First-principles data

crystal, symmetry, case, observed, functional, remark, result
Ga₃PAsSb, "Imm2, no. 44", "point defect P_Sb⁰, supercell of 30 atoms", -, PBE0@PBE, -, calculated max. energy gap near E_F 1.720 eV; calculated HOMO-LUMO energy gap ΔE_HL 1.720 eV
ordered Ga₀.₅Al₁.₅O₃, "R3, no. 146", -, "Ga0.5Al1.5O3 (alloy, R-3c): band gap = 7.88 eV (film, XPS energy-loss onset)", DFT-HSE06, -, calculated max. energy gap near E_F 6.377 eV; calculated HOMO-LUMO energy gap ΔE_HL 6.377 eV
InGa₂P₃, "P6₃mc, no. 186", -, -, HSE06@PBE, -, calculated max. energy gap near E_F 1.688 eV; calculated HOMO-LUMO energy gap ΔE_HL 1.688 eV
Na₂AgBi₃S₆, "P-1, no. 2", -, -, AM05, -, calculated max. energy gap near E_F 0.869 eV; calculated HOMO-LUMO energy gap ΔE_HL 0.869 eV
Mg₃CdZn₂O₆, "P3m1, no. 156", "point defect V_Mg⁰ (site 2 of 3), supercell of 36 atoms", -, HSE06+D3(BJ), -, calculated max. energy gap near E_F 1.511 eV; calculated HOMO-LUMO energy gap ΔE_HL 0.093 eV; net spin magnetic moment per cell 2 μB; largest atomic spin magnetic moment 0.489 μB
Li16Nb2N8O, R-3, "neutral N interstitial, 27-atom cell", -, HSE06@PBE, doubtful, calculated max. energy gap near E_F 1.945 eV
B₆P₅N, "Cm, no. 8", "point defect S_P (site 3 of 3), S doping level: 6.67%", -, DFT (LDA), -, calculated max. energy gap near E_F 1.077 eV; calculated HOMO-LUMO energy gap ΔE_HL 0.000 eV
MgF₂, "Imma, no. 74", "point defect Zn_Mg, 1 of 8 replaced", undoped MgF2 (P42/mnm): band gap = 12.4 eV (reflectance), DFT-PBEsol, -, calculated max. energy gap near E_F 5.852 eV; calculated HOMO-LUMO energy gap ΔE_HL 5.852 eV